Calculations on CO2 (space group No. 14) with DFT-r2SCAN yield a volume of 8.5 Å³/atom. As measured, CO2 (Pa-3) has a volume of 14.82 Å³/atom (150 K, diffraction).
With DFT-r2SCAN, we obtain for wurtzite ZnTe a volume of 28.6 Å³/atom. In the lab, it shows a volume of 27.59 Å³/atom (diffraction).
With DFT-PBEsol, we obtain for In2Ni3As (space group R-3m) a volume of 14.5 Å³/atom.
Calculations on GaSeCl (space group No. 59) with HSE06+D3 yield a volume of 22.7 Å³/atom.
Calculations on MnCo (space group No. 123) with DFT-HSE06 (remark: doubtful: the cells may be in different spin or electronic states, so their differences needn't come from the stated change) yield a volume of 14.1 Å³/atom.
With MACE-MPA-0+D3(BJ) (machine-learned potential), we obtain for NbTlNa2O4 (space group No. 121) ((110) in-plane biaxial strain of +1%) a volume of 16.9 Å³/atom.
Calculations on CuMgSTe (space group No. 123) (at 4.5 gigapascals) with HSE12s yield a volume of 18.8 Å³/atom.
With DFT-HSE06, we obtain for In3Ti5 (space group No. 65) a volume of 18.5 Å³/atom.
Calculations on monoclinic benzene (C6H6) (space group No. 14) (at 2 gigapascals) with HSE06+D3 yield a volume of 8.3 Å³/atom. As measured, C6H6 (P21/c) at ambient pressure has a volume of 8.31 Å³/atom (120 K, diffraction).
With r²SCAN+rVV10, we obtain for GeSe3 (space group No. 11) ((001) in-plane biaxial strain of +1.6%) a volume of 25.2 Å³/atom.
Calculations on cubic BaZrO3 (space group Pm-3m) (-3% biaxial strain in the (110) plane) with DFT-r2SCAN yield a volume of 14.3 Å³/atom. Measurements on unstrained BaZrO3 (Pm-3m) find a volume of 14.73 Å³/atom (diffraction).
With vdW-DF-C09, we obtain for Ir2CuAl (space group P4/mmm) a volume of 13.1 Å³/atom.